compound  space group  case  functional  remark  V/N [A^3/atom]  experiment
BeSnPAs  I2₁2₁2₁  -  DFT-r2SCAN  -  21  -
Be₄CdTe₅  I-4m2  uniaxial strain ∥ [001]: +1.6%  PET-OMat-S (machine-learned potential)  -  25  -
RhCu₂  P-3m1  -  DFT-PBEsol  -  12  -
CaMg2Ni2  I4/mmm  -  rMS-RPBEl  -  20  -
MnCuGa  P6₃/mmc  (11-20) biaxial strain, ε = +2.4%  DFT-HSE06  -  15  -
CuHg₂GaTe₃S  Cm  -  optPBE-vdW  -  30  -
InTiAl₂Sb₄  I-4  -  PET-OMat-S (machine-learned potential)  -  32  -
GaTeH  P1  -  PBEsol+D3(BJ)  doubtful: it relaxed to a cell whose proportions differ from the given one's by over 8%  22  -
PtAu₂Zn  Cmm2  -  r2SCAN+D3(BJ)  -  16  -
BaP₃  C2/m  -  DFT-r2SCAN  -  25  -
ZrInSn₂  P4/mmm  -  r2SCAN-L  -  24  -
Mg4CdZnO6  P-3m1  -1.6% uniaxial strain along [0001]  PET-OMat-S (machine-learned potential)  -  10  -
Cs₃OI  Pm-3m  -  revTPSS  -  41  -
Hf2TiN3  Immm  -  DFT-PBEsol  -  11  -
Ba₂AlSbO₆  Fm-3m  -  DFT-PBEsol  -  13  -
Ba₂Au₄ZnGaIn₂  C222  (001) biaxial strain, ε = +2%  HSE12s  -  25  -
SrCrF₆  P312  -  PBEsol+U  -  16  SrCrF6 (R-3m): volume 12.52 Å³/atom (diffraction)
Ca₂Pt₂Cd  C2/m  -  DFT-r2SCAN  -  22  -
VAl  Cmmm  -  r2SCAN+D3(BJ)-ATM  -  14  -
Mg₃BN₃  P4/mmm  (001) biaxial strain, ε = -0.8%  MACE-MPA-0 (machine-learned potential)  -  11  unstrained Mg3BN3 (P63/mmc): volume 12.46 Å³/atom (diffraction)
CuAl  Pm-3m  (001) biaxial strain, ε = +1.6%  HISS  -  13  unstrained CuAl (C2/m): volume 14.03 Å³/atom (diffraction)
BeHg₃TeS₃  R3m  uniaxial strain ∥ [1-100]: -2.4%  DFT-PBEsol  -  24  -
NiPtCu₂  C2/m  -  DFT-PBEsol  -  12  -
Ir₄Sb₃AsTe₄  Cm  -  DFT-PBEsol  -  22  -
YScGe₂O₇  C2  (001) biaxial strain, ε = -0.8%  DFT-r2SCAN  -  13  -
CaMgAsCl  R-3m  -  r2SCAN+D3(BJ)  -  24  -
PtS  P42/mmc  -1% uniaxial strain along [100]  DFT (LDA)  -  18  unstrained PtS (P42/mmc): volume 18.36 Å³/atom (diffraction)
auricupride (AuCu₃)  -  -  DFT-PBEsol  -  13  volume 13.08 Å³/atom (diffraction)
WPtS₂Se₂  C2/m  -  rVV10  -  21  -
Ti₃Al₂  R-3m  -  DFT-r2SCAN  -  17  -
WMo2S5Te  P3m1  +0.5% biaxial strain in the (0001) plane  GFN1-xTB (tight binding)  doubtful: it relaxed to a cell whose proportions differ from the given one's by over 8%  18  -
WSnO4  Pnna  -  PET-OMat-S (machine-learned potential)  -  14  volume 13.65 Å³/atom (diffraction)